HSE06 hybrid DFT run on cubic sodium sulphide, at 6 GPa finished: calculated band gap = 4.13 eV
HSE06 hybrid DFT run on NaCl-type magnesium selenide finished: calculated band gap = 2.69 eV [experimental value: MgSe (zinc blende, F-43m): band gap 4.05 eV (300 K)]
DFT-LDA run on ZrIr2Zn in Fm-3m finished: calculated band gap = 0.00 eV
HSE06@PBE run on InAl2N3 in I-4m2, -4.5% biaxial strain in the (001) plane finished: calculated band gap = 2.95 eV
r2SCAN meta-GGA run on β-lithium aluminide in Fd-3m, -2% uniaxial strain along [110] finished: calculated band gap = 0.00 eV [experimental value: unstrained LiAl (NaTl type, Fd-3m): band gap 0 eV (metallic, no gap)]
HSE06@PBE run on AlBN2 in P3m1, -2.25% uniaxial strain along [1-100] finished: calculated band gap = 5.40 eV
HSE06@PBE run on cubic K3Bi in Fm-3m, at 0.5 GPa finished: calculated band gap = 0.86 eV
MS2 run on YGa2 in P6/mmm finished: calculated band gap = 0.00 eV [experimental value: band gap 0 eV (C32, a metal, no gap)]
DFT (PBEsol) run on epsilon-HfH2 in I4/mmm, +1.6% biaxial strain in the (001) plane finished: calculated band gap = 0.00 eV
DFT (PBEsol) run on rhombohedral yttrium oxyfluoride in R-3m finished: calculated band gap = 4.96 eV [experimental value: band gap 7.2 eV (powder)]
DFT (PBE) run on MoCoNiCu in I-4m2 finished: calculated band gap = 0.00 eV
RPBE run on wurtzite zinc(II) oxide finished: calculated band gap = 1.08 eV [experimental value: band gap 3.4 eV (298 K)]